Simulation summary

According to DFT-LDA, a sheet of WSSe (180°-twisted bilayer with Se in the hollow position) (remark: doubtful) has a conduction band minimum below the vacuum level of 4.86 eV. At the r²SCAN level, fluorite-type cobalt disilicide [Fm-3m] shows an atomic volume of 12.5 Å^3/atom. In experiments on CoSi2 (Fm-3m), the volume is 12.87 Å³/atom (diffraction). At the GGA-PBEsol level, CoRh intermetallic [P4/mmm] (1:1 superlattice) shows a net magnetization of 1.15 μ_B/atom. According to GGA-PBE, InAlScYN4 [Cm] (1:1 superlattice) has an atomic volume of 12.3 Å^3/atom. According to RPBE, SnMnCu2Se2S2 [P-421m] (2:2 superlattice) has a computed energy gap of 0.00 eV. At the GGA-PBE level, a sheet of iron(II) bromide shows a net magnetization of 1.33 μ_B/atom. According to DFT-LDA, NbW3 intermetallic [R-3m] has an atomic volume of 15.8 Å^3/atom. At the SevenNet-l3i5 (machine-learned potential) level, In6PNAs4 [Pmm2] (1 + 1 superlattice) shows a G_VRH of 24.52 GPa, a VRH-averaged elastic modulus E of 63.55 GPa, a ν_VRH of 0.296, an empirical-model Hv of 3.702 GPa, a polycrystalline longitudinal elastic wave velocity v_l of 3.941 km/s and an isotropic aggregate V_S of 2.122 km/s.